Calculated properties

At the B3LYP level, monoclinic PbCd11C12N24 [C2/m, no. 12] shows a calculated band-gap energy of 3.87 eV.
At the HSE06 level, hexagonal ZnBa3Sb2O9 [P6_3/mmc, no. 194] shows a calculated band-gap energy of 4.09 eV.
According to r2SCANh, Ga12Al3BiP16 [I-43m] has a calculated band-gap energy of 1.12 eV.
At the r2SCAN+D4 level, monoclinic AsSe2 [C2, no. 5] shows a calculated band gap of the free-standing monolayer of 2.04 eV.
According to r2SCAN+U, triclinic RhMo7P16O56 [P-1, no. 2] has a formation energy of -2.29 eV/atom.
According to r2SCAN+U, monoclinic MoTl2F5 [C2/c, no. 15] has a volume of 18.1 Å³/atom.
According to r2SCAN, a trigonal Hf6C(0001) slab [P-31m, no. 162] has an electron work function of 4.44 eV.
At the r2SCAN level, HoPtIn [P-62m] shows a mass density of 12.32 g/cm3, an energy relative to competing phases of -67 meV atom⁻¹ and a DOS(EF) of 0.78 per eV per atom.
At the r2SCAN+rVV10 level, monoclinic lanthanum stannate (La2Sn2O7) [P2_1/m, no. 11] shows a mass density of 5.60 g/cm3, an energy relative to competing phases of 292 meV atom⁻¹ and an energy of cohesion of 5.80 eV/atom.
According to r2SCAN with the RPA's correction, tetragonal Cu4YSi3 [P4/mmm, no. 123] has an average E_f of a set of vacancies after RPA correction of 1.49 eV.
According to r2SCAN, Cs2LiLuCl6 [Fm-3m] has a modulus of elasticity in shear of 13 GPa and a Young's modulus of 32 GPa.
At the r2SCAN+rVV10 level, an orthorhombic TcThGe2(010) slab [Pnma, no. 62] shows an E_surf of 1.63 J/m².
According to r2SCAN, CdIn4As4Se [R3m] has a modulus of elasticity in shear of 26 GPa and a Young's modulus of 67 GPa.
According to r2SCAN, monoclinic IrU2 [C2/m, no. 12] has a formation energy of -0.37 eV/atom.
At the r2SCANh level, tetragonal Al8Cd16Ag7LiS32 [I-42m, no. 121] shows a volume of 23.1 Å³/atom.
According to r2SCAN, KPt2In3 [C2/m] has a modulus of elasticity in shear of 22 GPa and a Young's modulus of 59 GPa.
At the r2SCAN+rVV10 level, a neutral O monovacancy in monoclinic SnPb3O5 [P2_1, no. 4] shows a change in total cell magnetization due to one vacancy of 0.00 μB.
According to r2SCAN, a neutral O vacancy in Mg2Mn2Ta2O9 [P-3c1] has a change in total cell magnetization due to one vacancy of 0.00 μB.
According to r2SCAN, an orthorhombic Pt2PdMg8(010) slab [Immm, no. 71] has an E_surf of 1.01 J/m².
According to PBEsol, Sc2Au [Pnma] has a calculated band-gap energy of 0.00 eV.
According to r2SCAN+rVV10, an orthorhombic W2DyCsO8(100) slab [Pccm, no. 49] (remark: the crystal distorts in a learned potential; 4f levels left out) has a semilocal ionization energy of 5.34 eV and a semi-local DFT electron affinity (EA) of 0.68 eV.
At the r2SCAN level, triclinic W12NbSc7O48 [P1, no. 1] (remark: the magnetic order is undecided) shows a magnetization M of 0.03 μB per atom.
At the r2SCAN level, monoclinic RbC4O3N2H4Br [P2_1/c, no. 14] shows a volume of 13.6 Å³/atom. Experiment gives RbC4O3N2H4Br (P21/c) a volume of 13.48 Å³/atom (293 K, diffraction).
At the r2SCAN level, tetragonal Cd5TeS4 [I-4m2, no. 119] shows a mass density of 5.01 g/cm3, an energy relative to competing phases of 24 meV atom⁻¹ and an energy of cohesion of 2.67 eV/atom.
At the PBEsol level, tetragonal SnGe2Si [I-42d, no. 122] shows a formation energy of 0.04 eV/atom.
According to r2SCAN, a monoclinic GaZnMg(001) slab [C2/m, no. 12] has an E_surf of 0.85 J/m².
According to r2SCAN+rVV10, monoclinic FeTb2Si2 [C2/m, no. 12] (remark: 4f moments left out) has a magnetization M of 0.00 μB per atom.
According to r2SCAN, cubic VNa3Se4 [I-43m, no. 217] has a formation energy of -1.08 eV/atom.
At the r2SCAN+rVV10 level, tetragonal ZnCdSe2 [I-42d, no. 122] shows a mass density of 5.53 g/cm3, an energy relative to competing phases of 4 meV atom⁻¹ and an energy of cohesion of 2.88 eV/atom.
At the r2SCAN level, a monoclinic AlMn5(11-1) slab [P2/m, no. 10] (remark: perhaps lowered by a distortion) shows an E_surf of 1.58 J/m².
At the HSE06+D3 level, orthorhombic CdPrCsTe3 [Cmcm, no. 63] shows a mass density of 5.83 g/cm3 and an energy relative to competing phases of -7 meV atom⁻¹. In experiments on CdPrCsTe3 (Cmcm), the density is 5.515 g/cm³ (orthorhombic, calculated from X-ray cell).
At the r2SCAN+rVV10 level, tetragonal ZnPdTi4 [P4/mmm, no. 123] shows a magnetization M of 0.00 μB per atom.